Simulation summary

[r2SCAN meta-GGA] ZrWAlC (space group P-3m1, trigonal), ordering with P3m1 symmetry, 17% of pairs unlike: volume = 15.0 Å^3/atom
[DFT (PBE)] Mg10GeBi (space group C2, monoclinic) (remark: doubtful: the k-mesh, or the interpolation on it, may be too coarse): unit-cell parameter a = 10.99 Å, c = 9.567 Å, lattice parameter β (conventional cell) = 107.9 degrees
[PBE+U] Pb2MgS2Se (space group P3m1, trigonal): electron band mass = 0.27 mₑ
[DFT (PBE)] Ca2Sn2Se3Te3 (space group Cm, monoclinic) (remark: doubtful: it includes the strain energy of another functional's geometry): ΔEf = -0.77 eV per atom
[DFT (PBEsol)] rock-salt NaCl (space group Fm-3m), -3% uniaxial strain along [111]: unit-cell parameter a = 5.575 Å, density = 2.243 g/cm^3, mean NN distance = 2.788 Å, shortest bond length from Cl to its first coordination sphere = 2.788 Å, maximum first-shell bond length around chlorine = 2.788 Å, average Poisson strain = 0.953 % [measured: unstrained NaCl (Fm-3m): density 2.165 g/cm³ (printed as relative density); unstrained NaCl (NaCl type, Fm-3m): a = 5.63 Å (298 K)]
[DFT (PBEsol)] Au3Mg (space group Pm-3m): c44 = 38.94 GPa, Poisson's ratio (Voigt–Reuss–Hill average) = 0.399, longitudinal acoustic velocity (polycrystalline average) = 3.396 km s⁻¹, transverse elastic wave velocity in the polycrystal = 1.394 km s⁻¹, Debye temperature (elastic) = 183.0 K
[r2SCAN meta-GGA] Ca7NiPt2O12 (space group R32): net magnetization = 0.09 Bohr magnetons per atom
[EAM (force field)] Fe2Pt2PdNi3 (space group Pmm2), -1.5% uniaxial strain along [001]: volume = 12.3 Å^3/atom
[MACE-MPA-0 (machine-learned potential)] Ba2ZrNbO6 (space group P4/mmm, tetragonal): bulk modulus B = 149 GPa
[rSCAN] Pt2PdNiGe4 (space group Pm, monoclinic): mean density of states in a window of roughly ±0.2 eV centred on EF = 0.287 states/eV per atom
[SCAN] Ba2NbTiO6 (space group P4/mmm), +2% biaxial strain in the (110) plane: mean density of states in a window of roughly ±0.2 eV centred on EF = 0.213 states/eV per atom
[DFT (PBEsol)] KScZr2O6 (space group Amm2), at 8 GPa: theoretical band-gap energy = 3.54 eV
[DFT (PBEsol)] In3GaP2As2 (space group P-4m2, tetragonal): ΔEf = -0.22 eV per atom
[DFT (PBE)] Pb2CuB2O6 (space group R-3m), at 12 GPa: net magnetization = 0.09 Bohr magnetons per atom
[CHGNet 0.3.0 (machine-learned potential)] NaCl-type cadmium(II) sulfide: volume = 20.8 Å^3/atom [measured: CdS (F-43m): volume 24.81 Å³/atom (diffraction)]
[DFT (PBEsol)] CaPbZrTiO6 (space group Amm2, orthorhombic): ΔEf = -2.88 eV per atom
[r2SCAN meta-GGA] HgCdSeTe (space group I-4m2): ΔEf = -0.42 eV per atom
[PET-MAD-S 1.6 (machine-learned potential)] InAlAsBi (space group Pmm2, orthorhombic) (remark: without LO-TO splitting): ω_max(Γ) = 313 1/cm
[PET-MAD-S 1.6+D3(BJ) (machine-learned potential)] wurtzite zinc(II) selenide (space group P63mc, hexagonal): lowest zone-center optical phonon frequency (negative if imaginary) = 53.45 1/cm
[PET-OMat-S (machine-learned potential)] Mn6FePd (space group Pm-3, cubic) (remark: not the ground state): volume = 11.6 Å^3/atom
[DFT (PBE)] CaZnO2 (space group Cm, monoclinic): density = 3.940 g/cm^3, mean NN distance = 2.052 Å, unit-cell parameter a = 11.74 Å, unit cell dimension b = 3.590 Å, c = 6.451 Å, lattice parameter β (conventional cell) = 121.5 degrees
[DFT (PBEsol)] rutile niobium dioxide (space group P42/mnm, tetragonal), under an applied pressure of 6 GPa: mean density of states in a window of roughly ±0.2 eV centred on EF = 0.479 states/eV per atom
[DFT (PBE)] Fe2GeSi (space group P-6m2, hexagonal), under biaxial strain of +3% in the (0001) plane: mean density of states in a window of roughly ±0.4 eV centred on EF = 0.871 states/eV per atom, spin polarization near EF = -57.19 %, largest local magnetic moment (spin contribution) = 1.143 μ_B
[DFT-LDA] LiCrS2 (space group C2/m, monoclinic): net magnetization = 0.00 Bohr magnetons per atom